First-principles data

Cd4Hg2S3TeSe2 (Cm, no. 8) (-1.2% biaxial strain in the (001) plane) was studied in PBEsol (remark: without LO-TO splitting), where its top zone-centre optical mode equals 286 cm-1. CuSc2CrO6 (C2/m) was studied in SOGGA (remark: doubtful), where its average volume per atom equals 11 Å³ per atom. Within PBEsol, Rb2Pt3Te4 (Fmmm) is found to have a minimum optical phonon frequency ω_min at the Γ point (imaginary modes negative) of 37.71 cm-1. PtTe2 (P-3m1) (+0.5% uniaxial strain along [11-20]) was studied in PBEsol, where its DOS within ~0.2 eV of E_F equals 0.416 states/eV per atom, its mean Fermi velocity ⟨v_F⟩ equals 5.801 10⁵ m/s, its strain energy per atom equals 0.196 meV/atom and its uniaxial tensile stress (negative in compression) equals 0.601 GPa. Ag3Zn2Al (Cmmm, no. 65) was studied in SG4, where its enthalpy of formation equals -0.1 eV per atom. Within GFN1-xTB (tight binding), Al3P2As (I-4m2, no. 119) is found to have a bulk elastic modulus of 69 GPa. B4CO4 (I-4, no. 82) (at 10 GPa) was studied in HSE06, where its calculated smallest valence-to-conduction band gap at the same k-point equals 7.391 eV. GeSSe (I2_12_12_1, no. 24) was studied in LDA (remark: doubtful: it relaxed to a cell whose proportions differ from the given one's by over 8%), where its bulk elastic modulus equals 24 GPa. EuMg6In2 (P4/mmm) was studied in HSE06, where its average volume per atom equals 26 Å³ per atom. Within r2SCAN, AlInGaBAs4 (Pm, no. 6) (remark: doubtful) is found to have a harmonic mean of the directional hole effective masses of 0.149 m_e. TiAuAl (Immm, no. 71) was studied in vdW-DF-cx, where its DOS within ~0.2 eV of E_F equals 0.876 states/eV per atom. Within r²SCAN+rVV10, Ti6BSi2 (P-62m, no. 189) is found to have an enthalpy of formation of -0.7 eV per atom. Pb4SSe2Te (Cmmm, no. 65) was studied in LDA, where its minimum optical phonon frequency ω_min at the Γ point (imaginary modes negative) equals 28.62 cm-1. Within HSE06, In2B3As2Sb3 (Imm2, no. 44) is found to have an average volume per atom of 22 Å³ per atom. Ag3PdAuSn (P1, no. 1) was studied in PBEsol, where its v_t (polycrystal) equals 1.483 km s⁻¹ and its θ_D from the mean sound velocity equals 194.3 K. Within MS1, TiNb2C2 (Immm) is found to have an enthalpy of formation of -0.6 eV per atom. Within HISS, SrSnO3 (C2/m, no. 12) is found to have a calculated energy band gap of 4.7 eV. Experimentally, SrSnO3 (Pnma) has a band gap of 3.9 eV (powder, 295 K, UV-Vis-NIR reflectance). Within r2SCAN, Rh3Pt3Au2Zn4 (I4/mmm, no. 139) (-2.4% uniaxial strain along [001], other dimensions held) is found to have a ⟨d_NN⟩ of 2.596 angstrom, a shortest Rh–neighbor distance in the first coordination shell of 2.556 angstrom and a longest center-to-vertex distance in the Rh coordination polyhedron of 2.976 angstrom. AgAl4 (R-3m, no. 166) was studied in r²SCAN+rVV10, where its DOS within ~0.2 eV of E_F equals 0.322 states/eV per atom. Cd5SSe3Te (Imm2) was studied in PBEsol, where its enthalpy of formation equals -0.5 eV per atom. Hf2ZnN (P6_3/mmc, no. 194) (at 1.5 GPa) was studied in LDA, where its average volume per atom equals 15 Å³ per atom. Within MS1, AlN (+0.75% shear strain between [0001] and [1-100]) is found to have a calculated smallest valence-to-conduction band gap at the same k-point of 4.811 eV. Measurements on unstrained AlN (P63mc) find a band gap of 6.1 eV (direct). Within HSE06, InCdBiCl6 (P312, no. 149) (remark: doubtful) is found to have a harmonic mean of the directional hole effective masses of 1.924 m_e. ZnTiGa2 (P4/mmm, no. 123) (on the lattice of MgTiGa2) was studied in LDA, where its calculated energy band gap equals 0.0 eV. CaZnAuAl (Cmc2_1, no. 36) was studied in r²SCAN+SOC, where its average volume per atom equals 20 Å³ per atom. Within HSEsol, Pd2CuSn4 (R-3m, no. 166) is found to have a DOS within ~0.2 eV of E_F of 0.283 states/eV per atom. Ca2Li2HfSe5 (C2/m, no. 12) was studied in MACE-MPA-0+D3(BJ) (machine-learned potential), where its average volume per atom equals 22 Å³ per atom. BiSbO4 (I4_1/a, no. 88) was studied in PET-MAD-S 1.6 (machine-learned potential) (remark: without LO-TO splitting), where its top zone-centre optical mode equals 701 cm-1. Measurements on BiSbO4 (C2/c) find a highest zone-centre phonon of 783 cm⁻¹ (powder, Raman). Within HSE06, RbKS5 (Cm, no. 8) is found to have a calculated energy band gap of 2.6 eV. Within HSE06, Ba2CuO2Br (R-3m) is found to have a calculated energy band gap of 3.9 eV. Pb3SnS2Se2 (Cmmm) (at 6 GPa) was studied in HSE06, where its calculated energy band gap equals 0.0 eV. Within PBEsol, ordered ScSb0.25As0.75 (Pm-3m, no. 221) is found to have a VRH shear modulus G of 49.83 GPa, an E_VRH of 125.1 GPa, a max. Γ phonon freq. (computed cell) of 295.0 cm-1, a ΔE_mix vs. Fm-3m ScSb and Fm-3m ScAs of 50.99 meV/atom, a Voigt-Reuss-Hill Poisson ratio ν_VRH of 0.255 and a longitudinal sound velocity v_l (polycrystalline) of 5.412 km s⁻¹.